crystal & symmetry & method & result & observed \\
\hline
magnesium titanate (MgTiO3) & C2/m, #12 & PET-MAD-S 1.6 (machine-learned potential) & shear modulus (Hill average) 59.92 GPa; Young's modulus (Hill average) 153.3 GPa; Poisson's ratio (Hill average) 0.279; longitudinal speed of sound in a polycrystal 7.529 km/s; transverse speed of sound in a polycrystal 4.165 km/s; elastic Debye temperature 611.1 K & MgTiO3 (R-3): Debye temperature 687 K (from elastic constants, from the density and sound velocities measured by Liebermann); MgTiO3 (ilmenite structure, R-3): longitudinal speed of sound 8.38 km/s (polycrystal), transverse speed of sound 4.49 km/s (polycrystal) \\
Ga2Al4P3As3 & P3m1 & GFN1-xTB (tight binding) & shear modulus (Hill average) 33.31 GPa; Young's modulus (Hill average) 85.65 GPa; elastic constant C11 116.7 GPa; elastic constant C12 50.04 GPa; elastic constant C13 32.66 GPa; elastic constant C33 135.4 GPa & - \\
Nb2VCN2 & Cm, #8 & PET-OMat-S (machine-learned potential) & shear modulus (Hill average) 194.0 GPa; Young's modulus (Hill average) 480.3 GPa; Poisson's ratio (Hill average) 0.238; longitudinal speed of sound in a polycrystal 8.803 km/s; transverse speed of sound in a polycrystal 5.164 km/s; elastic Debye temperature 777.7 K & - \\
Hf2PbGeO8 & Cmmm, #65 & PET-MAD-S 1.6 (machine-learned potential) & shear modulus (Hill average) 98.33 GPa; Young's modulus (Hill average) 254.6 GPa; Poisson's ratio (Hill average) 0.294; longitudinal speed of sound in a polycrystal 6.191 km/s; transverse speed of sound in a polycrystal 3.341 km/s; elastic Debye temperature 484.8 K & - \\
CsNCO & R3m, #160 & DFT (PBEsol) & shear modulus (Hill average) 3.20 GPa; Young's modulus (Hill average) 8.93 GPa; elastic constant C11 17.63 GPa; elastic constant C12 9.43 GPa; elastic constant C13 12.60 GPa & - \\
copper aluminum selenide CuAl2Se4 & P-42m, #111 & PET-OMAD-S (machine-learned potential) & shear modulus (Hill average) 5.95 GPa; Young's modulus (Hill average) 17.10 GPa; elastic constant C11 60.30 GPa; elastic constant C12 45.74 GPa; elastic constant C13 33.76 GPa; elastic constant C33 60.43 GPa & - \\
intermetallic MgNi2Cu3 & P6/mmm, #191 & HSE12s & shear modulus (Hill average) 52.95 GPa; Young's modulus (Hill average) 137.2 GPa; elastic constant C11 178.9 GPa; elastic constant C12 79.98 GPa; elastic constant C13 66.03 GPa; elastic constant C33 225.6 GPa & - \\
Cd2MnCl6 & P-31m & rVV10 & shear modulus (Hill average) 11.09 GPa; Young's modulus (Hill average) 28.99 GPa; elastic constant C11 59.58 GPa; elastic constant C12 24.36 GPa; elastic constant C13 13.41 GPa; elastic constant C33 26.89 GPa & - \\
cesium lutetium fluoride CsLu2F7 & Cmmm, #65 & DFT (PBEsol) & shear modulus (Hill average) 33.64 GPa; Young's modulus (Hill average) 86.85 GPa; highest zone-centre vibration of the computed cell 494.8 cm⁻¹; Poisson's ratio (Hill average) 0.291; longitudinal speed of sound in a polycrystal 4.317 km/s; transverse speed of sound in a polycrystal 2.345 km/s & - \\
tantalum titanium carbide TaTiC & Cm, #8 & PET-OMat-S (machine-learned potential) & shear modulus (Hill average) 103.0 GPa; Young's modulus (Hill average) 265.8 GPa; Poisson's ratio (Hill average) 0.291; longitudinal speed of sound in a polycrystal 5.947 km/s; transverse speed of sound in a polycrystal 3.231 km/s; elastic Debye temperature 450.6 K & - \\
CuAuAg4 & C2/m & EAM (force field) & shear modulus (Hill average) 37.27 GPa; Young's modulus (Hill average) 101.3 GPa; Poisson's ratio (Hill average) 0.359; longitudinal speed of sound in a polycrystal 3.782 km/s; transverse speed of sound in a polycrystal 1.776 km/s; elastic Debye temperature 235.2 K & - \\
Rb2Mg2AsBi & P4mm, #99 & PET-OMat-S (machine-learned potential) & shear modulus (Hill average) 12.67 GPa; Young's modulus (Hill average) 31.10 GPa; elastic constant C11 45.82 GPa; elastic constant C12 8.34 GPa; elastic constant C13 10.88 GPa; elastic constant C33 24.70 GPa & - \\
NaGeP & R3m, #160 & PET-OMAD-S (machine-learned potential) & shear modulus (Hill average) 26.15 GPa; Young's modulus (Hill average) 64.23 GPa; elastic constant C11 100.5 GPa; elastic constant C12 18.67 GPa; elastic constant C13 16.28 GPa; elastic constant C33 60.79 GPa & - \\
barium hafnium sulfide Ba3Hf2S7 & I4/mmm, #139 & PET-OMat-S (machine-learned potential) & shear modulus (Hill average) 32.88 GPa; Young's modulus (Hill average) 83.84 GPa; elastic constant C11 127.7 GPa; elastic constant C12 28.68 GPa; elastic constant C13 33.65 GPa; elastic constant C33 112.3 GPa & - \\
hafnium tantalum nickel silicide HfTaNi4Si4 & Cmmm, #65 & MACE-MPA-0 (machine-learned potential) & shear modulus (Hill average) 73.06 GPa; Young's modulus (Hill average) 191.7 GPa; highest zone-centre vibration of the computed cell 515.3 cm⁻¹; energy of mixing from HfNi2Si2 and TaNi2Si2 in the I4/mmm structure 2.973 meV/atom; Poisson's ratio (Hill average) 0.312; longitudinal speed of sound in a polycrystal 5.489 km/s & - \\
TiMnMo & Imma & PET-OMat-S (machine-learned potential) & shear modulus (Hill average) 51.99 GPa; Young's modulus (Hill average) 142.8 GPa; Poisson's ratio (Hill average) 0.374; longitudinal speed of sound in a polycrystal 5.900 km/s; transverse speed of sound in a polycrystal 2.649 km/s; elastic Debye temperature 361.9 K & - \\
tin cadmium sulfide SnCdS2 & P-3m1, #164 & DFT (PBEsol) & shear modulus (Hill average) 26.44 GPa; Young's modulus (Hill average) 70.41 GPa; elastic constant C11 97.86 GPa; elastic constant C12 48.05 GPa; elastic constant C13 50.80 GPa; elastic constant C33 140.7 GPa & - \\
Sn5PbS2Se4 & C2/m, #12 & DFT (PBEsol) & shear modulus (Hill average) 30.82 GPa; Young's modulus (Hill average) 78.07 GPa; highest zone-centre vibration of the computed cell 191.6 cm⁻¹; Poisson's ratio (Hill average) 0.267; longitudinal speed of sound in a polycrystal 3.905 km/s; transverse speed of sound in a polycrystal 2.202 km/s & - \\
LuScSe2BrCl & Pmm2, #25 & rVV10 & shear modulus (Hill average) 16.78 GPa; Young's modulus (Hill average) 42.47 GPa; Poisson's ratio (Hill average) 0.265 & - \\
intermetallic NbPtCu4 & F-43m, #216 & MACE-MPA-0 (machine-learned potential) & shear modulus (Hill average) 82.40 GPa; Young's modulus (Hill average) 217.4 GPa; elastic constant C11 320.7 GPa; elastic constant C12 140.7 GPa; elastic constant C44 77.68 GPa; Poisson's ratio (Hill average) 0.319 & - \\
InGa4AsSb4 & R3m, #160 & PET-OMat-S (machine-learned potential) & shear modulus (Hill average) 25.73 GPa; Young's modulus (Hill average) 64.53 GPa; elastic constant C11 80.14 GPa; elastic constant C12 26.26 GPa; elastic constant C13 22.57 GPa; elastic constant C33 90.94 GPa & - \\
ZnHg4SSeTe3 & Cm, #8 & Stillinger-Weber (force field) & shear modulus (Hill average) 16.92 GPa; Young's modulus (Hill average) 45.62 GPa; Poisson's ratio (Hill average) 0.348; longitudinal speed of sound in a polycrystal 3.071 km/s; transverse speed of sound in a polycrystal 1.482 km/s; elastic Debye temperature 160.8 K & - \\
magnesium scandium hafnium nitride MgScHf2N & P4/mmm, #123 & PET-MAD-S 1.6 (machine-learned potential) & shear modulus (Hill average) 67.38 GPa; Young's modulus (Hill average) 168.6 GPa; elastic constant C11 199.0 GPa; elastic constant C12 92.25 GPa; elastic constant C13 71.33 GPa; elastic constant C33 159.7 GPa & - \\
AgHg2InSeS3 & Cm, #8 & DFT (PBEsol) & shear modulus (Hill average) 15.19 GPa; Young's modulus (Hill average) 41.61 GPa; highest zone-centre vibration of the computed cell 306.2 cm⁻¹; energy of mixing from AgHg2InS4 and AgHg2InSe4 in the Cm structure 1.471 meV/atom; Poisson's ratio (Hill average) 0.370; longitudinal speed of sound in a polycrystal 3.357 km/s & - \\